Computed values

Ti4Co2AgIn4 (space group P2/m) was studied in DFT (r2SCAN), where its average volume per atom equals 17.6 A^3/atom.
Within DFT (r2SCAN), AlAg8Ca3 (space group R3m) is found to have an average volume per atom of 20.9 A^3/atom.
Au9AgPt2 (space group P4/mmm) was studied in DFT (r2SCAN), where its average volume per atom equals 17.1 A^3/atom.
PdSr2P3 (space group P21/c) was studied in DFT (r2SCAN), where its average volume per atom equals 22.6 A^3/atom.
Within r2SCAN+rVV10, C11H9N5S (space group P-1) is found to have an average volume per atom of 10.6 A^3/atom.
Cu2CeKF8 (space group I422) was studied in r2SCAN+U, where its average volume per atom equals 14.4 A^3/atom.
BiAgK2F6 (space group P21/c) was studied in DFT (r2SCAN), where its average volume per atom equals 18.0 A^3/atom.
PaSe2I2 (space group C2/m) was studied in r2SCAN+rVV10, where its average volume per atom equals 36.1 A^3/atom.
Lu2PbF8 (space group C2/m) was studied in DFT (r2SCAN), where its average volume per atom equals 12.9 A^3/atom.
In experiments on C14H8I2 (C2/c), the volume is 12.26 Å³/atom (223 K, diffraction). C14H8I2 (space group C2/c) was studied in r2SCAN+rVV10, where its average volume per atom equals 11.9 A^3/atom.
BiZnAg2 (space group P4/mmm) was studied in DFT (r2SCAN), where its average volume per atom equals 20.1 A^3/atom.
IrCdCa2O6 (space group R-3) was studied in DFT (r2SCAN), where its average volume per atom equals 12.9 A^3/atom.